MnOsSb2O6 [P2_1/c] by r²SCAN+U -> enthalpy of formation -1.33 eV atom⁻¹
BaCa3Rh [P1] by r²SCAN -> enthalpy of formation -0.21 eV atom⁻¹
Fr3Rb(TeO3)2 [P-3m1] by r²SCAN+rVV10 -> enthalpy of formation -1.63 eV atom⁻¹
Rb2HfMoN4 [I-4] by r²SCAN -> enthalpy of formation -0.93 eV atom⁻¹
Cs2PuBr6 [Fm-3m] by r²SCAN+rVV10 -> enthalpy of formation -1.89 eV atom⁻¹ [measured: formation enthalpy = -1698 kJ/mol, or -1.955 eV/atom (298.15 K, selected value of the NEA critical review)]
LaTiSn3 [P6_3/mmc] by r²SCAN -> enthalpy of formation -0.59 eV atom⁻¹
La2Au3Ga4Al [P-4m2] by r²SCAN -> enthalpy of formation -0.75 eV atom⁻¹
SrNi2PH [Cmcm] by r²SCAN -> enthalpy of formation -0.67 eV atom⁻¹
TiPd12Ag3 [P4/mmm] by r²SCAN -> enthalpy of formation -0.20 eV atom⁻¹
Ni2GeF8 [C2/m] by r²SCAN+U -> enthalpy of formation -2.41 eV atom⁻¹
LaRh2Sb [R-3m] by r²SCAN -> enthalpy of formation -0.82 eV atom⁻¹
Nb4SnC2Bi [P-6m2] by r²SCAN -> enthalpy of formation -0.38 eV atom⁻¹
BiP2O7 [P2_1/c] by r²SCAN -> enthalpy of formation -1.93 eV atom⁻¹
Nb3ZnN [Cmcm] by r²SCAN -> enthalpy of formation -0.67 eV atom⁻¹
Zr2MoIr [P4/mmm] by r²SCAN -> enthalpy of formation -0.54 eV atom⁻¹
Ni2GeSi [Pmn2_1] by r²SCAN -> enthalpy of formation -0.36 eV atom⁻¹